When ordered MgSe0.5S0.5 [P-4m2, no. 115] is calculated with HSE06, the theoretical smallest direct band-gap energy Eg,dir is 3.83 eV and the theoretical Eg (with SOC) is 3.72 eV.

When Mo2NaO4Rb [R-3m, no. 166] is calculated with r2SCAN+U, the theoretical smallest direct band-gap energy Eg,dir is 3.52 eV.

We ran PBE0 on Cl4Cs2O2W [Imm2, no. 44] and found that its theoretical smallest direct band-gap energy Eg,dir is 5.03 eV, its theoretical Eg (with SOC) is 4.96 eV and its volumetric mass density is 3.81 g/cc.

We ran HSE06 on Hg2MgTe4Zn [I-42m, no. 121] and found that its theoretical smallest direct band-gap energy Eg,dir is 1.21 eV.

We ran HSE06 on Ga2Se5 [P21212, no. 18] and found that its theoretical smallest direct band-gap energy Eg,dir is 1.90 eV and its theoretical Eg (with SOC) is 1.87 eV.

When ordered W0.5Mo0.5O3 [P21/c, no. 14] is calculated with r2SCAN+U, the theoretical smallest direct band-gap energy Eg,dir is 2.08 eV and the theoretical Eg (with SOC) is 2.03 eV.

We ran HSE06 on HgZnBr4 [R-3m] and found that its theoretical smallest direct band-gap energy Eg,dir is 3.10 eV.

When HfNO3Ta [Amm2, no. 38] is calculated with HSE06, the theoretical smallest direct band-gap energy Eg,dir is 3.95 eV and the theoretical Eg (with SOC) is 3.49 eV. In the lab, Ta0.5Hf0.5N0.5O1.5 (alloy, P21/c) shows a smallest direct gap of 2.66 eV (diffuse reflectance) and a band gap of 2.27 eV (diffuse reflectance).